DFT results

| Compound | Symmetry | System | experiment | Theory | Remark | Theoretical band gap [eV] |
|---|---|---|---|---|---|---|
| PbHfO3 | Amm2 | on the lattice of PbTiO3 | unstrained PbHfO3 (perovskite, Pbam): band gap = 3.4 eV (optical measurement) | PBEsol | - | 2.50 |
| MnO (manganese(II) oxide) | R-3m, No. 166 | - | MnO (manganosite, Fm-3m): band gap = 3.6 eV | PBEsol | - | 0.88 |
| CuSrSb2 | P4/nmm, No. 129 | on the lattice of CaCuSb2 | - | r2SCAN | - | 0.00 |
| C18H14O2Se2 | P-1, No. 2 | - | - | r2SCANh | - | 1.46 |
| Br3F | Cmc21, No. 36 | at 2 GPa | - | sX-LDA | - | 2.31 |
| Cs3TaSe4 | I-42m | - | - | HSE06 | - | 3.15 |
| VRe2S4Te2 | P3m1, No. 156 | - | - | optPBE-vdW | - | 0.00 |
| ordered NaSe0.5S0.5 | P63mc, No. 186 | +1.6% biaxial strain in the (10-10) plane | - | HSE06 | - | 1.79 |
| Pb2CPNIBr | Pm, No. 6 | - | - | DD-r2SCANH | - | 2.76 |
| ordered PbS0.5Te0.5 | R-3m, No. 166 | R-3m order with 38% unlike pairs | - | HSE06 | - | 0.90 |
| SnCdPb2Se4 | R-3m, No. 166 | - | - | HSE06 | - | 0.60 |
| Se (selenium) | C2221, No. 20 | -2% uniaxial strain along [010] | unstrained Se (trigonal): band gap = 1.8 eV (300 K, direct) | QSGW | - | 1.87 |
| SnSi2O6 | C222, No. 21 | +1.2% biaxial strain in the (001) plane | - | PBEsol | - | 3.29 |
| MgLa2BaS5 | I4/mcm, No. 140 | -1% uniaxial strain along [110] | - | HSE06 | - | 2.29 |
| Ba6Ni5O15 | R32 | - | - | HSE06 | - | 2.49 |
| CsRbAg6Te4 | C2/m | - | - | TPSSh | - | 2.63 |
| In8N2AsP3Sb2 | C2, No. 5 | - | - | r2SCANh | - | 0.45 |
| BaMg2AsBi | Cm, No. 8 | Cm order with 61% unlike pairs | - | HSE12 | - | 1.54 |
| BiPd5 | Cmme, No. 67 | +1.5% uniaxial strain along [100] | - | HSE06 | - | 0.00 |
| C7H6FN3O4S2 | P1 | - | - | B1WC | - | 4.66 |
| N-niobium pentoxide | - | - | Nb2O5 (Pbam): band gap = 3.35 eV (powder, diffuse reflectance) | HSE06 | - | 3.19 |
| In5Te6 | C2/m, No. 12 | -1.5% biaxial strain in the (010) plane | - | r2SCAN | - | 0.00 |
| MnAu3Cd | P21/m | - | - | PBEsol | - | 0.00 |
| Ta6PtAl | Pm-3 | - | - | LDA | - | 0.00 |
| ErPO4 (erbium phosphate) | I41/amd, No. 141 | - | - | HISS | doubtful: the run may have ended in a false, metastable or unconverged electronic or spin state | 0.00 |
| ZrMnY2S6 | R3, No. 146 | spins up-up-down | - | HSE06 | - | 2.42 |
| Pd11Mn | Immm, No. 71 | spins alternating (110) planes | - | r2SCAN | - | 0.00 |
| Nb5W4Co | P4/mmm | -1.5% biaxial strain in the (100) plane | - | PBEsol | not the ground state; doubtful | 0.00 |
| OsN3O3Br | P63mc, No. 186 | - | - | rVV10 | - | 1.04 |
| Ta (tantalum) | R-3m, No. 166 | - | Ta (phase not stated): band gap = 0 eV (a metal, no gap) | r2SCAN+rVV10 | - | 0.00 |
| HgLi2SiSe4 | Ama2, No. 40 | - | - | LAK | - | 1.75 |
| CuNi3CaB | P6/mmm, No. 191 | - | - | r2SCAN | - | 0.00 |